DFT results

r²SCAN gives La3TiAs5 [P63/mcm, hexagonal] an E_f of -1.4 eV per atom.
GGA-PBE gives Cu2CrO4 [I41/amd, tetragonal] an E_f of -1.2 eV per atom.
r2SCAN+rVV10 gives Ca3Co2O4Br2 [Immm, orthorhombic] an E_f of -2.2 eV per atom.
r2SCAN+rVV10 gives CsAu3Se2 [P-3m1, trigonal] an E_f of -0.5 eV per atom.
r2SCAN+rVV10 predicts that TiAs2S5 [C2] has an E_f of -0.6 eV per atom.
GGA-PBE predicts that InGaS3 [Cmc21, orthorhombic] has an E_f of -0.4 eV per atom.
r²SCAN predicts that Li6BeMoO6F2 [Fm-3m, cubic] has an E_f of -2.4 eV per atom.
HSEsol predicts that KTlHfCl6 [Pc] has an E_f of -1.9 eV per atom.
r2SCAN+U gives Pb2NiWO6 [R3, rhombohedral] an E_f of -1.7 eV per atom.
r²SCAN predicts that LiPd2Zn [Fm-3m, cubic] (without spin polarization) has an E_f of -0.6 eV per atom.
r2SCAN+D4 predicts that CdF2·2H2O [C2/m, monoclinic] has an E_f of -1.5 eV per atom.
HSEsol gives Li3CdGaS4 [I-4, tetragonal] an E_f of -1.0 eV per atom.
GGA-PBE gives TmIr3B4 [P63/m, hexagonal] an E_f of -0.5 eV per atom.
r2SCAN+rVV10 predicts that Ba4PdH2F6 [I4/mmm] has an E_f of -3.1 eV per atom.
r²SCAN predicts that Eu3ZnN [Pm-3m, cubic] has an E_f of -0.6 eV per atom.
r2SCAN+U predicts that VReBr6 [R3, rhombohedral] has an E_f of -0.7 eV per atom.
r²SCAN predicts that Pb4SeBr6 [Imm2, orthorhombic] has an E_f of -1.0 eV per atom.
r²SCAN gives Fe2O3 [P-31c, trigonal] an E_f of -1.6 eV per atom. Measurements on Fe2O3 (R-3c) find a formation enthalpy of -823.5 kJ/mol (298 K, Kubaschewski thermochemical tables).
r2SCAN+U gives MnO [P-6m2] an E_f of -1.9 eV per atom. As measured, MnO (Fm-3m) has a formation enthalpy of -96.5 kcal/mol (291 K).
r²SCAN predicts that TaCrGe [P-62m, hexagonal] (without spin polarization) has an E_f of -0.2 eV per atom.
r2SCAN+U gives Cs2TiVF6 [C2/m, monoclinic] an E_f of -3.1 eV per atom.
r²SCAN predicts that Sr2Mn3As2O2 [I4/mmm, tetragonal] has an E_f of -1.7 eV per atom.
r²SCAN gives CmB2C2 [P4/mbm, tetragonal] an E_f of -0.4 eV per atom.
r²SCAN gives MnAlSi [I4mm, tetragonal] (without spin polarization) an E_f of -0.3 eV per atom.
r²SCAN predicts that Mg2Ag [I4/mmm] has an E_f of -0.1 eV per atom.
r²SCAN gives LiFe2Co4Al [P4/mmm, tetragonal] an E_f of -0.1 eV per atom.
r²SCAN gives GdPt3B [P4mm] an E_f of -1.0 eV per atom.
r2SCAN+rVV10 predicts that TiFe3P [P4/nmm] has an E_f of -0.6 eV per atom.
DFT-LDA predicts that Y3Mn2Se2 [R-3m, rhombohedral] has an E_f of -1.1 eV per atom.
r²SCAN predicts that Mn3Pd4Sn [I4/mmm, tetragonal] has an E_f of -0.5 eV per atom.
r²SCAN predicts that LiBaP [P63/mmc, hexagonal] has an E_f of -1.1 eV per atom.
GGA-PBE predicts that L21 ScNi2Sn has an E_f of -0.5 eV per atom.